Simulation summary

YScB2N4 (Cm) by SevenNet-0 (machine-learned potential) (remark: without LO-TO splitting) => highest zone-center phonon frequency 1139 cm-1
fluorite-type BaCl2, uniaxial ε_[001] = +1.5%, ε⊥ = 0 by LDA (remark: without LO-TO splitting) => highest zone-center phonon frequency 172 cm-1
CoPt (Pm-3m) by PBE (remark: without LO-TO splitting) => highest zone-center phonon frequency 200 cm-1
Al2CuTi (R3m) by PET-OMat-S (machine-learned potential) (remark: without LO-TO splitting) => highest zone-center phonon frequency 334 cm-1
Ir2NiPtSi4 (Pm) by SevenNet-0 (machine-learned potential) (remark: without LO-TO splitting) => highest zone-center phonon frequency 343 cm-1
AgNaSe (P4/nmm) by PBEsol (remark: without LO-TO splitting) => highest zone-center phonon frequency 169 cm-1
N6Nb4RuV (P3m1) by MACE-MPA-0 (machine-learned potential) (remark: without LO-TO splitting) => highest zone-center phonon frequency 487 cm-1
KMo2AgC2 (P-6m2) by SevenNet-l3i5 (machine-learned potential) (remark: without LO-TO splitting) => highest zone-center phonon frequency 601 cm-1
Cu2Ni6PdSn3 (P-3m1) by PBEsol (remark: without LO-TO splitting) => highest zone-center phonon frequency 247 cm-1
PdTi2Zn (P4/mmm), -1% (001) biaxial strain by PBEsol (remark: without LO-TO splitting) => highest zone-center phonon frequency 255 cm-1
AgCuNiPt (Pmmm) by SevenNet-l3i5 (machine-learned potential) (remark: without LO-TO splitting) => highest zone-center phonon frequency 233 cm-1
SrCaPbTiO6 (I-4) by MACE-MPA-0 (machine-learned potential) (remark: without LO-TO splitting) => highest zone-center phonon frequency 714 cm-1
Cd2SeTe (R3m), +2% biaxial strain in the (0001) plane, other dimensions held by r2SCAN+rVV10 (remark: without LO-TO splitting) => highest zone-center phonon frequency 169 cm-1
O6Pb2SnTi (P4mm) by MACE-MPA-0 (machine-learned potential) (remark: without LO-TO splitting) => highest zone-center phonon frequency 740 cm-1
B2 RuSc (Pm-3m), +3% (111) biaxial strain by PET-OMAD-S (machine-learned potential) (remark: without LO-TO splitting) => highest zone-center phonon frequency 224 cm-1
CsLiMoO4 (F-43m) by SevenNet-l3i5 (machine-learned potential) (remark: without LO-TO splitting) => highest zone-center phonon frequency 905 cm-1; vs experiment: highest zone-centre phonon 925 cm⁻¹ (single crystal, stimulated Raman scattering)
cubic perovskite O3SrTa by PBEsol (remark: without LO-TO splitting) => highest zone-center phonon frequency 646 cm-1
sphalerite-type CdSe, +0.75% (111) biaxial strain by PET-OMat-S (machine-learned potential) (remark: without LO-TO splitting) => highest zone-center phonon frequency 153 cm-1; vs experiment: unstrained CdSe (zincblende, F-43m): zone-centre TO phonon 169 cm⁻¹ (300 K)
CaSrGe2O6 (P4/mmm) by rigid-ion Morse (force field) (remark: without LO-TO splitting) => highest zone-center phonon frequency 789 cm-1
P2SrZn2 (P-3m1) by r²SCAN (remark: without LO-TO splitting) => highest zone-center phonon frequency 303 cm-1; vs experiment: P2SrZn2 (P-3m1): highest zone-centre phonon 313 cm⁻¹ (film, Raman)
HgBr2 (P42/nmc) by r2SCAN+D3(BJ) (remark: without LO-TO splitting) => highest zone-center phonon frequency 165 cm-1
CuAu-ordered GaAlAs2 (P-4m2), +1% biaxial strain in the (001) plane by GFN1-xTB (tight binding) (remark: without LO-TO splitting) => highest zone-center phonon frequency 322 cm-1
MoS2, 2D slab by PBEsol (remark: without LO-TO splitting) => highest zone-center phonon frequency 472 cm-1
α-HNaO by PBE (remark: without LO-TO splitting) => highest zone-center phonon frequency 3701 cm-1
MgZn2Se3 (P3m1) by PBEsol (remark: without LO-TO splitting) => highest zone-center phonon frequency 309 cm-1
O3Te (R-3c), -3% (0001) biaxial strain by PBEsol (remark: without LO-TO splitting) => highest zone-center phonon frequency 804 cm-1
Au2KRb (Fm-3m), -2.4% equibiaxial strain in (001), other strain components zero by PBEsol+D3 (remark: without LO-TO splitting) => highest zone-center phonon frequency 158 cm-1
Al3InNi2 (Fmm2) by MACE-MPA-0 (machine-learned potential) (remark: without LO-TO splitting) => highest zone-center phonon frequency 298 cm-1
HfP2Sr (R-3m), 0.5 GPa by revPBE (remark: without LO-TO splitting) => highest zone-center phonon frequency 320 cm-1
Ga2InO6Sc (P-3m1) by PBEsol (remark: without LO-TO splitting) => highest zone-center phonon frequency 665 cm-1
TaTe2 (R-3m), -3% uniaxial deformation along [11-20] by LDA (remark: without LO-TO splitting) => highest zone-center phonon frequency 223 cm-1
Fe4Ni3Pt (Cmmm) by MACE-MPA-0 (machine-learned potential) (remark: without LO-TO splitting) => highest zone-center phonon frequency 271 cm-1